Benchmark for fluorite ThO2

Lattice thermal conductivity at 300 K: calculated: PET-MAD-S 1.6+D3(BJ) (machine-learned potential) 13.91 W/(m K); r2SCAN 15.62 W/(m K); PET-MAD-S 1.6 (machine-learned potential) 12.69 W/(m K); PBEsol 17.58 W/(m K) | expt.: 13 W/(m K) (thermal conductivity, 300 K, density 9110 kg/m3); 10 W/(m K) (thermal conductivity, cubic, ceramic, 293 K); 10.1 W/(m K) (thermal conductivity, 293 K); 14 W/(m K) (thermal conductivity, 300 K)
Static dielectric constant: calculated: PBEsol 19.76; r2SCAN 20.57; r2SCAN+D3(BJ)-ATM 20.19; HSE06 20.2; PBEsol+D3(BJ)-ATM 19.26 | expt.: 18.9 (low-frequency dielectric measurement); 20.4 (295 K, infrared ellipsometry); 18.6 (bulk material)
Longitudinal speed of sound: calculated: r2SCAN 5.71 km/s | expt.: 6.02 km/s (298 K); 5.68 km/s (fluorite, polycrystal)
Debye temperature: calculated: r2SCAN 417 K | expt.: 560 K; 245 K (polycrystal, theta_D, listed separately from overall characteristic temperature, X-ray diffraction); 417 K (single crystal, 77 K, from elastic constants); 415 K (low-temperature limit)
Young's modulus: calculated: PBE0 253 GPa; r2SCAN+D4 247 GPa; r2SCAN 244 GPa; PBE 227 GPa; vdW-DF2 208 GPa; rVV10 225 GPa; PBEsol 247 GPa; AM05 244 GPa; B3LYP 237 GPa; LDA 262 GPa; optB88-vdW 233 GPa; revTPSS 241 GPa; HSE06 254 GPa; r2SCAN0 261 GPa | expt.: 240 GPa (typical, dense ceramic); 250 GPa (298 K); 261 GPa (polycrystal, 298 K, resonance); 241 GPa (fluorite, listed only as modulus)
Formation energy: calculated: r2SCAN -4.194 eV/atom; LDA -4.342 eV/atom; r2SCAN+rVV10 -4.249 eV/atom; PBEsol -3.964 eV/atom; MACE-MPA-0 (a learned potential that was trained on PBE), at its own relaxed structure and not DFT's -3.828 eV/atom; PET-OMat (a learned potential that was trained on PBE), at its own relaxed structure and not DFT's -3.897 eV/atom; PBE -3.878 eV/atom; PBE0 -4.076 eV/atom; HSE06 -4.033 eV/atom; optB88-vdW -4.194 eV/atom; RPA, on the r2SCAN structure -4.03 eV/atom; r2SCANh -4.231 eV/atom; rev-vdW-DF2 -4.076 eV/atom; SevenNet-l3i5 (machine-learned potential) -3.896 eV/atom | expt.: -1226.4 kJ/mol, or -4.2369 eV/atom (formation enthalpy, fluorite, 298 K, combustion calorimetry); -1227.5 kJ/mol, or -4.2407 eV/atom (formation enthalpy); -1226 kJ/mol, or -4.236 eV/atom (formation enthalpy, fluorite)